We ran GGA-PBEsol on SnSi5 (space group No. 156) and found that its volume is 22 Å³/atom. We ran GGA-PBE on Hf4ZrTiSi2O16 (space group No. 115) (remark: doubtful: it includes the strain energy of another functional's geometry) and found that its energy of formation is -3.1 eV/atom. We ran GGA-PBE on Ti3PtSi4 (space group Pm) (+1% uniaxial strain along [010]) and found that its volume is 15 Å³/atom. When Hf3ZrO8 (space group No. 25) (+2.25% biaxial strain parallel to (100)) is calculated with PET-OMAD-S+D3(BJ) (machine-learned potential), the volume is 11 Å³/atom. When WMoTe4 (space group No. 187) is calculated with rev-vdW-DF2, the volume is 25 Å³/atom. We ran r²SCAN+D3(BJ) on TiSnTaS6 (space group No. 156) (+1% biaxial strain parallel to (0001)) and found that its lattice constant a is 3.517 Å, its lattice constant c is 17.44 Å, its density is 4.800 g/cm³, its mean distance to the nearest neighbour is 2.490 Å, its shortest distance from S to its first shell of neighbours is 2.443 Å and its longest distance from S to its first shell of neighbours is 2.533 Å. When Li2ZnSnS4 (space group No. 121) is calculated with GGA-PBE, the mean electron mass is 0.27 m_e. When B2 NiGa (space group No. 221) is calculated with SCAN, the volume is 12 Å³/atom. When it is measured, the volume is 12.02 Å³/atom (diffraction). When BaAl2HfO6 (space group No. 123) is calculated with LAK, the mean electron mass is 0.62 m_e. We ran PBE+U on Mo4Mn2TlO17 (space group No. 164) and found that its largest spin moment on one atom is 2.820 μB. When Cd2ZnS2Se (space group No. 156) is calculated with SevenNet-0 (machine-learned potential), the volume is 25 Å³/atom. We ran r²SCAN on lithium niobate (LiNbO3) (space group No. 127) and found that its calculated band gap is 2.2 eV. When LiNbO3 (R3c) is measured, the band gap is 4.0 eV (approximate). When Mg2N2O7 (space group C2/m) is calculated with GGA-PBEsol, the density is 3.094 g/cm³, the mean distance to the nearest neighbour is 1.479 Å, the lattice constant a is 6.847 Å, the lattice constant b is 7.523 Å, the lattice constant c is 4.031 Å and the β of the conventional cell is 102.8 °. When beta-tin nitride is calculated with r²SCAN+D3(BJ) (remark: doubtful: it includes the strain energy of another functional's geometry), the energy relative to the P31c structure is -6.37 meV/atom. We ran r²SCAN on Ba2TiSnO6 (space group P4/mmm) and found that its volume is 14 Å³/atom. We ran PBE+D3(BJ) on rhombohedral cadmium metastannate (at p = 3 GPa) and found that its volume is 13 Å³/atom. We ran PET-OMAD-S (machine-learned potential) on Pd2PtCo3O6 (space group No. 12) (+0.75% biaxial strain parallel to (010)) and found that its energy relative to the unstrained cell is 1.773 meV/atom and its mean in-plane stress, positive in tension is 3.690 GPa. When a sheet of Ge2SbScSe5 is calculated with GGA-PBE (remark: doubtful), the electron affinity is 4.0 eV. When a sheet of tin diselenide (SnSe2) (under an in-plane biaxial strain of +6%) is calculated with GGA-PBEsol, the energy relative to the unstrained cell is 63.13 meV/atom and the mean in-plane stress, positive in tension is 3.585 N/m. We ran HSE06@PBE on CdZnSeTe (space group No. 6) ((001) biaxial strain, ε∥ = +2%, ε⊥ = 0) and found that its calculated band gap is 1.2 eV. When Mg2Cu3O5 (space group No. 119) (at p = 12 GPa) is calculated with GGA-PBE, the density of states within about 0.2 eV of the Fermi level is 0.408 states/eV per atom, the spin polarisation near the Fermi level is 7.02 % and the largest spin moment on one atom is 0.550 μB. When Cd2AsCl (space group P3m1) (-2.4% biaxial strain in the (0001) plane) is calculated with CHGNet 0.3.0 (machine-learned potential) (remark: without LO-TO splitting), the top optical phonon is 152 cm-1. We ran GGA-PBE on hafnium monosilicide (HfSi) (space group No. 63) and found that its volume is 20 Å³/atom. As measured, HfSi (Pnma) has a volume of 16.97 Å³/atom (diffraction). We ran GGA-PBEsol on Pb2RuNbO6 (space group I4/m) and found that its net moment is 0.1 μB/atom. We ran PBE+U on CsNiW2O8 (space group No. 164) and found that its energy of formation is -1.9 eV/atom. When SnSi3O8 (space group P3m1) is calculated with r²SCAN, the energy of formation is -2.6 eV/atom. When quartz (silica) (space group No. 152) (-2.4% biaxial strain parallel to (0001)) is calculated with HSE06@PBE, the calculated smallest direct gap is 8.065 eV. Experiment gives unstrained SiO2 (P42/mnm) an optical gap of 8.75 eV (single crystal, 290 K, optical absorption threshold). When GeSi2N4 (space group No. 6) (+1.5% biaxial strain parallel to (001)) is calculated with GGA-PBEsol, the mean electron mass is 0.40 m_e. We ran revTPSS on Co2Pd3Si10 (space group No. 139) (using the Co2Ni3Si10 cell parameters) and found that its density of states within about 0.4 eV of the Fermi level is 0.149 states/eV per atom. We ran PET-OMat-S (machine-learned potential) on WMoO6 (space group No. 85) (+2% [100] uniaxial strain) and found that its volume is 14 Å³/atom. When BeBrCl (space group No. 55) is calculated with MACE-MPA-0+D3(BJ) (machine-learned potential), the volume is 25 Å³/atom. When Ba2HfCrO6 (space group I4/mmm) is calculated with PBE+U, the volume is 14 Å³/atom.